Calculated properties

compound; symmetry; case; theory; remark; result; observed
PdN2F14; I4/m; +1.5% biaxial strain in the (001) plane; PET-OMAD-S+D3(BJ) (machine-learned potential); -; cell volume per atom 13 Å³/atom; -
TiCoPtAl; Pmma, #51; +1.5% strain applied along the [010] axis; SevenNet-0 (machine-learned potential); -; "E_strained − E_unstrained 0.937 meV atom⁻¹; σ (uniaxial, tension positive) 1.442 GPa"; -
Nb6MoCo; Pmmm, #47; -; PBEsol; -; cell volume per atom 16 Å³/atom; -
Zr3VO; Cmcm; spins alternating (001) planes; r2SCAN; -; "DOS within ~0.2 eV of E_F 0.642 states/eV per atom; largest single-site spin moment (m_max) 1.859 μB; energy relative to the ferromagnetically initialized configuration 78.85 meV per V atom"; -
Ag7Ni2; I4/mmm, #139; -; EAM (force field); -; cell volume per atom 16 Å³/atom; -
InAlS3; P63/mmc, #194; -; PBEsol; -; "single-crystal elastic constant C13 48.22 GPa; single-crystal elastic constant C33 161.8 GPa; single-crystal elastic constant C44 43.01 GPa; Poisson's ratio from the Hill-averaged bulk and shear moduli 0.330; aggregate compressional wave velocity V_P 5.764 km/s; polycrystalline shear wave velocity 2.901 km/s"; -
YAu2Al2; I4/mmm; -; PBEsol+SOC; -; DOS within ~0.2 eV of E_F 0.541 states/eV per atom; -
MoWC2; P-6m2, #187; -; r2SCAN; -; "single-crystal elastic constant C13 171.4 GPa; single-crystal elastic constant C33 943.6 GPa; single-crystal elastic constant C44 289.9 GPa; Poisson's ratio from the Hill-averaged bulk and shear moduli 0.209; aggregate compressional wave velocity V_P 7.870 km/s; polycrystalline shear wave velocity 4.775 km/s"; -
Ca3Sn2GeF18; R32, #155; -; PET-MAD-S 1.6 (machine-learned potential); -; enthalpy of formation -3.3 eV/atom; -
Ba2LaTaO6; C2/m, #12; +1% strain applied along the [100] axis; PBEsol; -; "E_strained − E_unstrained 0.682 meV atom⁻¹; σ (uniaxial, tension positive) 1.522 GPa"; -
ZrB2C; R-3m; -; r2SCAN; -; K_0 210 GPa; -
TaW3SSe7; P3m1, #156; -1.5% strain along [11-20], no Poisson relaxation; HSE06+D3(BJ); -; calculated band gap E_g 0.0 eV; -
AlVNb2O8; Cm, #8; ferromagnetic (001) planes stacked antiferromagnetically; r2SCAN; -; "density ρ 4.421 g/cc; average nearest-neighbour interatomic distance 1.879 Å"; -
CoZn2Ge; P63/mmc, #194; -; r2SCAN; -; cell volume per atom 14 Å³/atom; -
AuCu3; I4/mmm, #139; -; PBEsol; -; "DOS within ~0.2 eV of E_F 0.287 states/eV per atom; average electron speed at the Fermi level 10.24 10⁵ m/s"; -
La2Cu2AlGa5; Amm2; -; r2SCAN; -; cell volume per atom 19 Å³/atom; -
C14H4S12; P-1; -; r2SCAN+D3(BJ)-ATM; doubtful: it includes the strain energy of another functional's geometry; enthalpy of formation 0.2 eV/atom; -
In2SnGeTe4; P2/m, #10; -; PBEsol; -; cell volume per atom 29 Å³/atom; -
Ta2Cu2C; R-3m; -; SevenNet-l3i5 (machine-learned potential); -; enthalpy of formation -0.2 eV/atom; -
Ta2SnO6; C2/c, #15; -1.5% (010) biaxial strain; HSE06; -; "a-axis length 17.02 Å; length of lattice vector b 4.927 Å; length of lattice vector c 5.483 Å; density ρ 8.335 g/cc; average nearest-neighbour interatomic distance 1.927 Å; shortest O–X distance (X in the first shell) 1.864 Å"; -
Rh5GaAs; P4/mmm; on the lattice of Pt5GaAs; rVV10; -; DOS within ~0.2 eV of E_F 1.355 states/eV per atom; -
ReOF4; C2/c, #15; -; r2SCAN+rVV10; -; "a-axis length 18.23 Å; length of lattice vector b 5.490 Å; length of lattice vector c 14.29 Å; density ρ 5.646 g/cc; average nearest-neighbour interatomic distance 1.799 Å; cell angle beta (conventional cell) 113.7 °"; a = 19.01, b = 5.57, c = 14.72 Å (single crystal, single-crystal diffraction, on the paper's own axes)
MgMnSe2; P-4m2, #115; -; TASK; -; electron effective mass 1.57 mₑ; -
Ir4Rh4Zn4Al3Ga; P-42m; -; PBEsol; -; enthalpy of formation -0.6 eV/atom; -
AsSeF; P63mc, #186; -; r2SCAN; -; lowest zone-centre optic mode frequency (negative when imaginary) -42.46 cm-1; -
Mg2AgBr5; Cmcm, #63; -; PBEsol; doubtful; m_h* (harmonic average over directions) 1.386 mₑ; -
Y2AsBi; P4/mmm, #123; constrained to the Y2AsSb lattice; sX-LDA; -; calculated band gap E_g 0.0 eV; -
IrAuS4; P2/m, #10; -; r2SCAN+D3(BJ)-ATM+SOC; -; calculated smallest valence-to-conduction band gap at the same k-point 1.006 eV; -
alpha-Na2CO3; -; -; G0W0+BSE; -; "electron–hole binding energy of the lowest direct excitonic state 1.912 eV; n at 589 nm including e–h interaction 1.562"; Na2CO3 (phase not stated): refractive index 1.535 (at 589 nm, anisotropic crystal)
SrPd2Si2; P4/nmm, #129; -; AM05; -; calculated band gap E_g 0.0 eV; -
C12H12S4; P21/c, #14; under an applied pressure of 6 GPa; r2SCAN+D3(BJ); -; lowest zone-centre optic mode frequency (negative when imaginary) 37.76 cm-1; -
Ge4SnSe2Te3; R-3m, #166; -; WC; doubtful: it includes the strain energy of another functional's geometry; enthalpy of formation -0.2 eV/atom; -